Calculated properties

r²SCAN gives Cu8Ag [R-3] a volume of 12.1 Å³/atom.

GGA-PBEsol gives Zn2LaMg2 [I4/mmm] a volume of 22.3 Å³/atom.

MACE-MPA-0+D3(BJ) (machine-learned potential) predicts that In2SrBa2As3P [Cm] has a volume of 29.1 Å³/atom.

HSE predicts that SnNb2O6 [C2/m] has a volume of 14.5 Å³/atom. When SnNb2O6 (C2/c) is measured, the volume is 12.87 Å³/atom (diffraction).

r²SCAN gives Sc6GeS5 [C2/m] a volume of 18.3 Å³/atom.

GGA-PBEsol predicts that SnGa2ZnSr [Imm2] has a volume of 22.2 Å³/atom.

SCAN predicts that Bi2GaZr3Ta3 [P-62m] (remark: doubtful: the cell's symmetry or starting geometry may have kept it from a lower structure) has a volume of 20.7 Å³/atom.

r²SCAN predicts that Ni2B [Pnma] has a volume of 8.7 Å³/atom. In experiments on Ni2B (I4/mcm), the volume is 8.82 Å³/atom (diffraction).

GGA-PBEsol gives YCaTeSe [R3m] a volume of 26.4 Å³/atom.

GGA-PBEsol gives MoV5 [Cmmm] a volume of 13.3 Å³/atom.

GGA-PBEsol gives BiCa4Te2I [I4/mmm] a volume of 32.1 Å³/atom.

SevenNet-0 (machine-learned potential) predicts that SnIn2Ti5 [I4/mmm] has a volume of 18.7 Å³/atom.

PET-OMat-S+D3(BJ) (machine-learned potential) gives HgCd2Zn3Te6 [Cm] a volume of 31.4 Å³/atom.

PET-OMat-S (machine-learned potential) predicts that Ta2MoW2CrN6 [C2/m] has a volume of 10.1 Å³/atom.

r²SCAN+rVV10 gives In4PdLa [Cmcm] a volume of 23.7 Å³/atom.

SevenNet-0 (machine-learned potential) gives Cd4Te3Se [P-43m] a volume of 34.7 Å³/atom.

GGA-PBEsol gives CuCo2Nb2 [P4/mbm] a volume of 13.6 Å³/atom.

PET-OMat-S (machine-learned potential) gives Sn8InAlCu6Ca4 [I-42m] a volume of 22.6 Å³/atom.

PET-OMAD-S+D3(BJ) (machine-learned potential) gives Sn4TiS5Se5 [Cm] (remark: doubtful: it relaxed to a cell whose proportions differ from the given one's by over 8%) a volume of 21.6 Å³/atom.

GGA-PBEsol gives SnPb2STe2 [P3m1] a volume of 29.8 Å³/atom.

r²SCAN gives Ti3Ta3GeSi2 [P-62m] a volume of 15.9 Å³/atom.

GGA-PBEsol gives WNbSi2P2 [P4mm] a volume of 14.4 Å³/atom.

r²SCAN predicts that SnHg2Rb2I4 [I4/mmm] has a volume of 40.8 Å³/atom.

PET-OMAD-S (machine-learned potential) gives AuPd2Ba [R-3m] a volume of 24.0 Å³/atom.

r²SCAN gives LaFeSi2 [P21/m] a volume of 17.8 Å³/atom.

BEEF-vdW gives Ti3Se4STe [Cm] a volume of 24.4 Å³/atom.

GGA-PBEsol predicts that Pb2Nb [Fddd] has a volume of 23.6 Å³/atom.

PET-OMat-S (machine-learned potential) predicts that HgCd3Se2S2 [Amm2] has a volume of 28.2 Å³/atom.

GGA-PBEsol gives BaAlGa3O7 [P63] a volume of 12.4 Å³/atom.

GGA-PBEsol predicts that Ni4S [P-421c] has a volume of 10.7 Å³/atom.

SevenNet-l3i5+D3(BJ) (machine-learned potential) predicts that SbAlO3 [R3m] has a volume of 11.4 Å³/atom.

PET-OMat-S (machine-learned potential) gives PbHgTe2 [P4/mmm] a volume of 32.5 Å³/atom.